K3ClI2 (P-3m1), (11-20) in-plane biaxial strain of +2.4% / MACE-MPA-0 (machine-learned potential) / cell volume per atom 42.3 Å^3/atom
SnMoO5 (Pm) / DFT-PBEsol / cell volume per atom 13.5 Å^3/atom
Sr2ZnMoO6 (Fm-3m) / DFT-PBE / cell volume per atom 12.9 Å^3/atom; vs lab value: Sr2ZnMoO6 (I4/m): volume 12.46 Å³/atom (diffraction)
β-tridymite silicon(IV) oxide (P6_3/mmc), (11-20) in-plane biaxial strain of -2% / DFT-PBE / cell volume per atom 17.2 Å^3/atom; vs lab value: unstrained SiO2 (P63/mmc): volume 15.23 Å³/atom (diffraction)
bcc elemental ruthenium / AM05 / cell volume per atom 13.7 Å^3/atom; vs lab value: Ru (P63/mmc): volume 13.57 Å³/atom (diffraction)
Ge3Si (R-3m), (0001) in-plane biaxial strain of +1% / DFT-PBEsol / cell volume per atom 22.4 Å^3/atom
GeSi7 (R3), (0001) in-plane biaxial strain of -1.5% / DFT-PBEsol / cell volume per atom 18.0 Å^3/atom
La2YLuO6 (Pm), uniaxial strain ∥ [001]: -2% / DFT-PBE / cell volume per atom 15.1 Å^3/atom
Ba2LaTaO6 (P4/mmm) / DFT (LDA) / cell volume per atom 16.0 Å^3/atom
Co2PtNi2 (R3m), (0001) in-plane biaxial strain of -1.2% / DFT-PBEsol / cell volume per atom 11.4 Å^3/atom
Cd3Se2Te (P3m1), +0.75% uniaxial strain along [0001] / DFT-PBEsol / cell volume per atom 30.2 Å^3/atom
Li2BiNbO6 (R3) / PET-OMAD-S (machine-learned potential) / cell volume per atom 11.0 Å^3/atom